PbCd5Se6 (space group P3m1, #156) (ε_biax = +1.2% in the (0001) plane) was studied in DFT (PBE), where its ε_zz (z normal to the (0001) plane) equals -1.053 %. Ge2SbInS5 (space group P3m1) was studied in r2SCAN+rVV10, where its G_VRH equals 18.78 GPa, its VRH-averaged elastic modulus E equals 48.50 GPa, its elastic stiffness c11 equals 93.58 GPa, its elastic stiffness c12 equals 48.39 GPa, its elastic stiffness c13 equals 25.17 GPa and its elastic stiffness c33 equals 32.02 GPa. Within DFT (PBEsol), NaCrP2S7 (space group C2) is found to have a largest atomic spin magnetic moment of 2.641 μ_B. A two-dimensional crystal of WSe2 was studied in PBE0@PBE, where its computed E_gap equals 2.68 eV. YInGa4N6 (space group Cm, #8) was studied in GFN1-xTB (tight binding) (remark: without LO-TO splitting), where its top zone-centre optical mode equals 591 cm^-1. tetragonal WSi2 (space group I4/mmm) (-1.5% uniaxial strain along [100]) was studied in DFT (PBE), where its c-axis lattice parameter equals 7.885 angstrom, its density equals 9.804 g/cc, its mean nearest-neighbour distance equals 2.615 angstrom, its smallest first-neighbour distance of silicon equals 2.613 angstrom, its largest Si–ligand distance in the first coordination shell equals 2.636 angstrom and its mean lateral strain ε_lat equals 0.293 %. Measurements on unstrained WSi2 (I4/mmm) find a density of 9.86 g/cm³. Measurements on unstrained WSi2 (tetragonal, I4/mmm) find c = 7.868 Å. Al2PSb (space group P-4m2, #115) was studied in DFT (PBE), where its mean atomic volume equals 25.2 Å³/atom. A-site-ordered perovskite BaLaCo2O6 (space group P4/mmm, #123) was studied in SevenNet-0 (machine-learned potential), where its mean atomic volume equals 12.2 Å³/atom. Within vdW-DF2, PbTiI6 (space group R3, #146) (remark: without LO-TO splitting) is found to have a top zone-centre optical mode of 169 cm^-1. LuLiH2F2 (space group R3m, #160) was studied in optB88-vdW, where its heat of formation equals -2.15 eV/atom. Zn2SSe (space group F-43m, #216) was studied in PET-MAD-S 1.6 (machine-learned potential), where its mean atomic volume equals 21.1 Å³/atom. Within rVV10, 2H-WS2 (space group P63/mmc) is found to have an elastic stiffness c13 of 12.88 GPa, an elastic stiffness c33 of 57.24 GPa, an elastic stiffness c44 of 14.32 GPa and a VRH Poisson's ratio of 0.233. Fe2S3O12 (space group R-3) (-1% biaxial strain in the (0001) plane) was studied in MACE-MPA-0 (machine-learned potential), where its mean atomic volume equals 13.5 Å³/atom. Measurements on unstrained Fe2S3O12 (R-3) find a volume of 12.75 Å³/atom (diffraction). rhombohedral GaLaO3 (+2.4% biaxial strain in (0001), no Poisson relaxation) was studied in PET-MAD-S 1.6+D3(BJ) (machine-learned potential) (remark: without LO-TO splitting), where its top zone-centre optical mode equals 656 cm^-1. Al5P3As2 (space group R3m, #160) was studied in MACE-MPA-0 (machine-learned potential) (remark: without LO-TO splitting), where its top zone-centre optical mode equals 434 cm^-1. rhombohedral LaAlO3 (space group R-3c, #167) (+2.25% axial strain in the [11-20] direction) was studied in DFT (PBEsol), where its cell length a equals 5.348 angstrom, its c-axis lattice parameter equals 13.03 angstrom, its density equals 6.505 g/cc, its mean nearest-neighbour distance equals 2.017 angstrom, its smallest first-neighbour distance of aluminum equals 1.890 angstrom and its largest Al–ligand distance in the first coordination shell equals 1.920 angstrom. Experiment gives unstrained LaAlO3 (rhombohedral perovskite, R-3c) a density of 6.51 g/cm³. Experiment gives unstrained LaAlO3 (rhombohedrally distorted perovskite, R-3c) a = 3.79 Å (pseudo-cubic cell).